Computed values

Q: What does vdW-DF3-opt1 give for rhombohedral graphite (C) (space group R-3m, no. 166) (at 8 GPa)?
A: The V/N is 7.7 Å³ per atom.
Experiment gives C (R-3m) at ambient pressure a volume of 8.74 Å³/atom (diffraction).

Task: estimate the r²SCAN+SOC result for IrAuCd2In2 (space group P4/mmm, no. 123) (remark: doubtful: it includes the strain energy of another functional's geometry).
Answer: E_f -0.16 eV/atom

Task: estimate the PBEsol result for LiTaTe2 (space group P63/mmc, no. 194).
Answer: volumetric mass density 8.368 g/cm^3, mean nearest-neighbor separation 2.804 angstrom, a-axis length 3.707 angstrom, c lattice constant 14.78 angstrom and mean bond length between the Ta site and its 6 nearest neighbours 2.781 angstrom

Q: What does PET-OMat-S+D3(BJ) (machine-learned potential) give for As2SeSBr2 (space group Pm, no. 6)?
A: The V/N is 25.7 Å³ per atom.

Task: estimate the PET-OMat-S (machine-learned potential) result for Fe2PtPd (space group Pmmm, no. 47).
Answer: Hill shear modulus 124.2 GPa, Hill-averaged Young's modulus 190.7 GPa, ν_H -0.232, isotropic aggregate V_P 3.994 km/s, transverse wave speed c_T in a polycrystalline solid 3.079 km/s and θ_D from the mean sound velocity 415.6 K

Q: What does rSCAN give for PbHg2Se2Te (space group P3m1, no. 156)?
A: The density of states within about 0.2 eV of the Fermi energy is 0.196 states/eV per atom.

Task: estimate the PBEsol result for Ag5Al6 (space group Immm, no. 71) (at 1.5 GPa).
Answer: largest Al–ligand distance in the first coordination shell 3.239 angstrom and ΔV/V -1.631 %

Q: What does GW (G0W0@PBE) give for WSTe (space group P63mc)?
A: The calculated energy band gap is 0.96 eV.

Task: estimate the PET-OMat-S (machine-learned potential) result for La4Zn4Mg3In (space group Pm, no. 6) (remark: without LO-TO splitting).
Answer: ω_max(Γ) 237 cm⁻¹

Task: estimate the TASK result for Fe2P2O7 (space group C2/m, no. 12) (+0.5% uniaxial strain along [010]).
Answer: maximum site-projected spin moment 3.761 μB

Q: What does r2SCAN give for HfTiZr2O2 (space group Cm)?
A: The volumetric mass density is 8.175 g/cm^3, the mean nearest-neighbor separation is 2.237 angstrom, the a-axis length is 10.20 angstrom, the cell length b is 6.370 angstrom, the c lattice constant is 7.498 angstrom and the ∠(a, c) of the conventional cell is 132.7 °.

Q: What does PET-OMat-S (machine-learned potential) give for Nb3MoC2N2 (space group P3m1, no. 156)?
A: The Hill shear modulus is 150.3 GPa, the Hill-averaged Young's modulus is 387.2 GPa, the elastic tensor component C11 is 512.6 GPa, the elastic tensor component C12 is 203.8 GPa, the elastic tensor component C13 is 190.1 GPa and the elastic tensor component C33 is 544.2 GPa.